Computed values

[a learned potential, on a structure that the potential relaxed and DFT didn't] SiB12C2 (Cm): MLIP-relaxed volume (no DFT relaxation) = 7.93 Å^3/atom, MLFF formation energy E_form of the MLFF-optimised structure without DFT re-optimisation = -0.063 eV atom⁻¹, machine-learned force field energy above the hull of competing phases (MLFF-optimised geometry, not optimised by DFT) = 37 meV/atom
[a learned potential, on a structure that the potential relaxed and DFT didn't] NiPd₇B (Pmma, no. 51): MLIP-relaxed volume (no DFT relaxation) = 13.48 Å^3/atom, MLFF formation energy E_form of the MLFF-optimised structure without DFT re-optimisation = -0.134 eV atom⁻¹, machine-learned force field energy above the hull of competing phases (MLFF-optimised geometry, not optimised by DFT) = 31 meV/atom
[a learned potential, on a structure that the potential relaxed and DFT didn't] MnFe₃B₃ (Pnma, no. 62): MLIP-relaxed volume (no DFT relaxation) = 8.66 Å^3/atom, MLFF formation energy E_form of the MLFF-optimised structure without DFT re-optimisation = -0.285 eV atom⁻¹, machine-learned force field energy above the hull of competing phases (MLFF-optimised geometry, not optimised by DFT) = 22 meV/atom
[a learned potential, on a structure that the potential relaxed and DFT didn't] Cu₂Be₃Te₂ (P-3m1, no. 164): MLIP-relaxed volume (no DFT relaxation) = 16.32 Å^3/atom, MLFF formation energy E_form of the MLFF-optimised structure without DFT re-optimisation = 0.016 eV atom⁻¹, machine-learned force field energy above the hull of competing phases (MLFF-optimised geometry, not optimised by DFT) = 347 meV/atom
[a learned potential, on a structure that the potential relaxed and DFT didn't] rhodium ditelluride (RhTe₂) (C2/m, no. 12): MLIP-relaxed volume (no DFT relaxation) = 23.26 Å^3/atom, MLFF formation energy E_form of the MLFF-optimised structure without DFT re-optimisation = -0.475 eV atom⁻¹, machine-learned force field energy above the hull of competing phases (MLFF-optimised geometry, not optimised by DFT) = -32 meV/atom [experiment: RhTe2 (Pa-3): volume 22.27 Å³/atom (diffraction)]
[a learned potential, on a structure that the potential relaxed and DFT didn't] NiSiTe₃ (R-3, no. 148): MLIP-relaxed volume (no DFT relaxation) = 24.62 Å^3/atom, MLFF formation energy E_form of the MLFF-optimised structure without DFT re-optimisation = -0.142 eV atom⁻¹, machine-learned force field energy above the hull of competing phases (MLFF-optimised geometry, not optimised by DFT) = 77 meV/atom
[a learned potential, on a structure that the potential relaxed and DFT didn't] NaMgHgSbTe (P3m1): MLIP-relaxed volume (no DFT relaxation) = 29.73 Å^3/atom, MLFF formation energy E_form of the MLFF-optimised structure without DFT re-optimisation = -0.617 eV atom⁻¹, machine-learned force field energy above the hull of competing phases (MLFF-optimised geometry, not optimised by DFT) = 23 meV/atom
[a learned potential, on a structure that the potential relaxed and DFT didn't] Mo₂Tc₃O₁₂ (I2₁3, no. 199): MLIP-relaxed volume (no DFT relaxation) = 12.34 Å^3/atom, MLFF formation energy E_form of the MLFF-optimised structure without DFT re-optimisation = -1.470 eV atom⁻¹, machine-learned force field energy above the hull of competing phases (MLFF-optimised geometry, not optimised by DFT) = 266 meV/atom
[a learned potential, on a structure that the potential relaxed and DFT didn't] HfPtCu (Cmcm, no. 63): MLIP-relaxed volume (no DFT relaxation) = 16.30 Å^3/atom, MLFF formation energy E_form of the MLFF-optimised structure without DFT re-optimisation = -0.786 eV atom⁻¹, machine-learned force field energy above the hull of competing phases (MLFF-optimised geometry, not optimised by DFT) = -15 meV/atom
[a learned potential, on a structure that the potential relaxed and DFT didn't] Li₂₁Mg₇Ti₄N₁₆ (I-43m, no. 217): MLIP-relaxed volume (no DFT relaxation) = 9.76 Å^3/atom, MLFF formation energy E_form of the MLFF-optimised structure without DFT re-optimisation = -0.781 eV atom⁻¹, machine-learned force field energy above the hull of competing phases (MLFF-optimised geometry, not optimised by DFT) = 104 meV/atom
[a learned potential, on a structure that the potential relaxed and DFT didn't] Ca2ScAsS2 (P3m1): MLIP-relaxed volume (no DFT relaxation) = 22.03 Å^3/atom, MLFF formation energy E_form of the MLFF-optimised structure without DFT re-optimisation = -2.070 eV atom⁻¹, machine-learned force field energy above the hull of competing phases (MLFF-optimised geometry, not optimised by DFT) = 86 meV/atom
[a learned potential, on a structure that the potential relaxed and DFT didn't] ScTe₂ (P1, no. 1): MLIP-relaxed volume (no DFT relaxation) = 30.81 Å^3/atom, MLFF formation energy E_form of the MLFF-optimised structure without DFT re-optimisation = -1.094 eV atom⁻¹, machine-learned force field energy above the hull of competing phases (MLFF-optimised geometry, not optimised by DFT) = 84 meV/atom
[a learned potential, on a structure that the potential relaxed and DFT didn't] Rh₃B₇O₁₃Br (F-43c, no. 219): MLIP-relaxed volume (no DFT relaxation) = 9.11 Å^3/atom, MLFF formation energy E_form of the MLFF-optimised structure without DFT re-optimisation = -2.099 eV atom⁻¹, machine-learned force field energy above the hull of competing phases (MLFF-optimised geometry, not optimised by DFT) = 54 meV/atom
[a learned potential, on a structure that the potential relaxed and DFT didn't] BiSc₃Te₆ (Cm, no. 8): MLIP-relaxed volume (no DFT relaxation) = 31.16 Å^3/atom, MLFF formation energy E_form of the MLFF-optimised structure without DFT re-optimisation = -1.086 eV atom⁻¹, machine-learned force field energy above the hull of competing phases (MLFF-optimised geometry, not optimised by DFT) = 21 meV/atom
[a learned potential, on a structure that the potential relaxed and DFT didn't] Mo₂CoAs₃ (Pnma, no. 62): MLIP-relaxed volume (no DFT relaxation) = 15.33 Å^3/atom, MLFF formation energy E_form of the MLFF-optimised structure without DFT re-optimisation = -0.221 eV atom⁻¹, machine-learned force field energy above the hull of competing phases (MLFF-optimised geometry, not optimised by DFT) = 110 meV/atom
[a learned potential, on a structure that the potential relaxed and DFT didn't] Y2IrSe5 (Cm): MLIP-relaxed volume (no DFT relaxation) = 24.85 Å^3/atom, MLFF formation energy E_form of the MLFF-optimised structure without DFT re-optimisation = -1.345 eV atom⁻¹, machine-learned force field energy above the hull of competing phases (MLFF-optimised geometry, not optimised by DFT) = 180 meV/atom
[a learned potential, on a structure that the potential relaxed and DFT didn't] CrCoB₄ (Pmn2₁, no. 31): MLIP-relaxed volume (no DFT relaxation) = 7.51 Å^3/atom, MLFF formation energy E_form of the MLFF-optimised structure without DFT re-optimisation = -0.105 eV atom⁻¹, machine-learned force field energy above the hull of competing phases (MLFF-optimised geometry, not optimised by DFT) = 209 meV/atom
[a learned potential, on a structure that the potential relaxed and DFT didn't] RhZnAs (F-43m, no. 216): MLIP-relaxed volume (no DFT relaxation) = 16.47 Å^3/atom, MLFF formation energy E_form of the MLFF-optimised structure without DFT re-optimisation = -0.267 eV atom⁻¹, machine-learned force field energy above the hull of competing phases (MLFF-optimised geometry, not optimised by DFT) = 239 meV/atom
[a learned potential, on a structure that the potential relaxed and DFT didn't] Zr₂CN₄ (P-3m1, no. 164): MLIP-relaxed volume (no DFT relaxation) = 12.39 Å^3/atom, MLFF formation energy E_form of the MLFF-optimised structure without DFT re-optimisation = -1.138 eV atom⁻¹, machine-learned force field energy above the hull of competing phases (MLFF-optimised geometry, not optimised by DFT) = -1 meV/atom
[a learned potential, on a structure that the potential relaxed and DFT didn't] Be₂AsI (I-42d, no. 122): MLIP-relaxed volume (no DFT relaxation) = 20.40 Å^3/atom, MLFF formation energy E_form of the MLFF-optimised structure without DFT re-optimisation = -0.321 eV atom⁻¹, machine-learned force field energy above the hull of competing phases (MLFF-optimised geometry, not optimised by DFT) = 91 meV/atom
[a learned potential, on a structure that the potential relaxed and DFT didn't] SrTe (P63/mmc): MLIP-relaxed volume (no DFT relaxation) = 36.76 Å^3/atom, MLFF formation energy E_form of the MLFF-optimised structure without DFT re-optimisation = -1.958 eV atom⁻¹, machine-learned force field energy above the hull of competing phases (MLFF-optimised geometry, not optimised by DFT) = 63 meV/atom
[a learned potential, on a structure that the potential relaxed and DFT didn't] Nb₂Si (Cmcm, no. 63): MLIP-relaxed volume (no DFT relaxation) = 16.49 Å^3/atom, MLFF formation energy E_form of the MLFF-optimised structure without DFT re-optimisation = -0.457 eV atom⁻¹, machine-learned force field energy above the hull of competing phases (MLFF-optimised geometry, not optimised by DFT) = 182 meV/atom
[a learned potential, on a structure that the potential relaxed and DFT didn't] TiGe (Pnma, no. 62): MLIP-relaxed volume (no DFT relaxation) = 15.88 Å^3/atom, MLFF formation energy E_form of the MLFF-optimised structure without DFT re-optimisation = -0.576 eV atom⁻¹, machine-learned force field energy above the hull of competing phases (MLFF-optimised geometry, not optimised by DFT) = 40 meV/atom
[a learned potential, on a structure that the potential relaxed and DFT didn't] Co₂ZrGe (P6₃/mmc, no. 194): MLIP-relaxed volume (no DFT relaxation) = 14.08 Å^3/atom, MLFF formation energy E_form of the MLFF-optimised structure without DFT re-optimisation = -0.458 eV atom⁻¹, machine-learned force field energy above the hull of competing phases (MLFF-optimised geometry, not optimised by DFT) = 106 meV/atom
[a learned potential, on a structure that the potential relaxed and DFT didn't] MgSn24S55 (Cm): MLIP-relaxed volume (no DFT relaxation) = 26.05 Å^3/atom, MLFF formation energy E_form of the MLFF-optimised structure without DFT re-optimisation = -0.449 eV atom⁻¹, machine-learned force field energy above the hull of competing phases (MLFF-optimised geometry, not optimised by DFT) = 64 meV/atom
[a learned potential, on a structure that the potential relaxed and DFT didn't] HfIrAl (Pnma, no. 62): MLIP-relaxed volume (no DFT relaxation) = 16.91 Å^3/atom, MLFF formation energy E_form of the MLFF-optimised structure without DFT re-optimisation = -0.961 eV atom⁻¹, machine-learned force field energy above the hull of competing phases (MLFF-optimised geometry, not optimised by DFT) = -56 meV/atom
[a learned potential, on a structure that the potential relaxed and DFT didn't] Si₅O₆N₄H₄ (I-4, no. 82): MLIP-relaxed volume (no DFT relaxation) = 16.65 Å^3/atom, MLFF formation energy E_form of the MLFF-optimised structure without DFT re-optimisation = -1.864 eV atom⁻¹, machine-learned force field energy above the hull of competing phases (MLFF-optimised geometry, not optimised by DFT) = 46 meV/atom
[a learned potential, on a structure that the potential relaxed and DFT didn't] Ni₂ScS₄ (Imma, no. 74): MLIP-relaxed volume (no DFT relaxation) = 17.42 Å^3/atom, MLFF formation energy E_form of the MLFF-optimised structure without DFT re-optimisation = -0.920 eV atom⁻¹, machine-learned force field energy above the hull of competing phases (MLFF-optimised geometry, not optimised by DFT) = 159 meV/atom
[a learned potential, on a structure that the potential relaxed and DFT didn't] V₂MnC (P6₃/mmc, no. 194): MLIP-relaxed volume (no DFT relaxation) = 11.81 Å^3/atom, MLFF formation energy E_form of the MLFF-optimised structure without DFT re-optimisation = -0.262 eV atom⁻¹, machine-learned force field energy above the hull of competing phases (MLFF-optimised geometry, not optimised by DFT) = 151 meV/atom
[a learned potential, on a structure that the potential relaxed and DFT didn't] NaBaTaSiO6 (F-43m): MLIP-relaxed volume (no DFT relaxation) = 11.08 Å^3/atom, MLFF formation energy E_form of the MLFF-optimised structure without DFT re-optimisation = -2.982 eV atom⁻¹, machine-learned force field energy above the hull of competing phases (MLFF-optimised geometry, not optimised by DFT) = 168 meV/atom
[a learned potential, on a structure that the potential relaxed and DFT didn't] rhenium mononitride (ReN) (Pm-3m, no. 221): MLIP-relaxed volume (no DFT relaxation) = 10.92 Å^3/atom, MLFF formation energy E_form of the MLFF-optimised structure without DFT re-optimisation = 0.112 eV atom⁻¹, machine-learned force field energy above the hull of competing phases (MLFF-optimised geometry, not optimised by DFT) = 138 meV/atom
[a learned potential, on a structure that the potential relaxed and DFT didn't] Cs₄SiBr₃ (I-43m, no. 217): MLIP-relaxed volume (no DFT relaxation) = 44.19 Å^3/atom, MLFF formation energy E_form of the MLFF-optimised structure without DFT re-optimisation = -1.528 eV atom⁻¹, machine-learned force field energy above the hull of competing phases (MLFF-optimised geometry, not optimised by DFT) = 45 meV/atom